According to HSE, platinum at the indium position in hexagonal YInO3 (P6_3cm) (substituted fraction x = 1/6) has a theoretical widest gap near the Fermi level of 1.948 eV, a theoretical gap between filled and empty levels of 1.948 eV, a net spin moment of the cell of 1 μB and a largest spin moment on one atom of 0.476 μB. In experiments on undoped YInO3 (P63cm), the band gap is 3.8 eV (powder, diffuse reflectance edge).
According to HSE, tungsten at the silicon position in ZnSiO3 ilmenite (substituted fraction x = 1/8) has a theoretical widest gap near the Fermi level of 2.997 eV, a theoretical gap between filled and empty levels of 1.690 eV, a net spin moment of the cell of 2 μB and a largest spin moment on one atom of 1.550 μB.
At the HSE level, orthorhombic Ca3MgO4 (Pmmm) shows a theoretical widest gap near the Fermi level of 5.626 eV and a theoretical gap between filled and empty levels of 5.626 eV.
At the HSE level, Sb substituting for Bi in Gd3Au3Bi4 (I-43d) (1 in 16) (remark: doubtful: the k-points may have missed a band edge, or a crossing of bands) shows a theoretical widest gap near the Fermi level of 0.630 eV and a theoretical gap between filled and empty levels of 0.630 eV.
According to HSE, Fr3Cu3As2 (R-3m) has a theoretical widest gap near the Fermi level of 1.847 eV and a theoretical gap between filled and empty levels of 1.847 eV.
According to HSE, monoclinic Mg3Nb2O8 (C2/m) has a theoretical widest gap near the Fermi level of 5.965 eV and a theoretical gap between filled and empty levels of 5.965 eV.
At the HSE level, Cd substituting for Ag in Ag2SnSeTe2 (Cm) (1 in 12) shows a theoretical widest gap near the Fermi level of 0.334 eV and a theoretical gap between filled and empty levels of 0.000 eV.
At the mBEEF level, cubic Cs2SiH6 (Fm-3m) shows a theoretical widest gap near the Fermi level of 3.177 eV and a theoretical gap between filled and empty levels of 3.177 eV.
At the r2SCAN+D3(BJ) level, a neutral Se-on-In antisite in a sheet of InSbSSe2 (35-atom cell) shows a theoretical widest gap near the Fermi level of 0.441 eV and a theoretical gap between filled and empty levels of 0.441 eV.
At the RS-DDH level, rhombohedral CdZn3S4 (R3m) shows a theoretical widest gap near the Fermi level of 2.935 eV and a theoretical gap between filled and empty levels of 2.935 eV. Experimentally, Cd0.25Zn0.75S (alloy, P63mc) has a band gap of 3.2 eV (film, optical absorption).
According to GGA-PBEsol, sulfur at the oxygen position (site 2 of 3) in tetragonal Sr2SnO4 (P4_2/ncm) (substituted fraction x = 1/16) has a theoretical widest gap near the Fermi level of 2.145 eV and a theoretical gap between filled and empty levels of 2.145 eV. Experimentally, undoped Sr2SnO4 (Cmce) has an optical gap of 4.6 eV (roughly, at an unstated temperature, by optical absorption).
According to DSH, orthorhombic MnWO4 (Cmcm) (remark: not the ground state) has a theoretical widest gap near the Fermi level of 5.807 eV, a theoretical gap between filled and empty levels of 5.807 eV and a largest spin moment on one atom of 4.475 μB. When MnWO4 (wolframite, monoclinic P2/c) is measured, the ordered moment is 4.5 μB (for Mn, 9 K, neutron diffraction).